Pd2Si (P-62m): theory against experiment

Volume: experiment: 13.94 Å³/atom (diffraction) | calculated: GGA-PBEsol 13.87 Å³/atom; PBE+D3 13.89 Å³/atom; revPBE+D3 13.6 Å³/atom; r²SCAN 14.11 Å³/atom; GGA-PBE 14.43 Å³/atom; PET-OMat-S (machine-learned potential) 14.41 Å³/atom; PBE0 13.99 Å³/atom; LDA 13.56 Å³/atom; r²SCANh 13.99 Å³/atom; HSE 13.98 Å³/atom; optB86b-vdW 14.19 Å³/atom; B3LYP 14.75 Å³/atom; LAK 14.77 Å³/atom; HISS 13.85 Å³/atom
Resistivity at 300 K: experiment: 30 μΩ cm | calculated: GGA-PBEsol 20.15 μΩ cm; phonons alone in r²SCAN, at 300 K 21.9 μΩ cm; r²SCAN 21.95 μΩ cm
Melting point: experiment: 1394 °C, or 1667 K; 1670 K | calculated: PET-MAD, by thermodynamic integration, by a universal potential 1492 K
Thermal expansion at 300 K: experiment: 15.5 10⁻⁶/K | calculated: r²SCAN, quasi-harmonic to first order 14.49 10⁻⁶/K; r²SCAN 13.4 10⁻⁶/K
Band gap: experiment: 0 eV (a metal, no gap) | calculated: revPBE 0.00 eV; SCAN+rVV10 0.00 eV; HISS 0.00 eV; PBEsol+SOC 0.00 eV; GGA-PBE 0.00 eV; optB86b-vdW 0.00 eV; LDA 0.00 eV; WC 0.00 eV; r²SCAN 0.00 eV; OFR2 0.00 eV; rSCAN 0.00 eV; HSE 0.00 eV; GGA-PBEsol 0.00 eV; r²SCAN+SOC 0.00 eV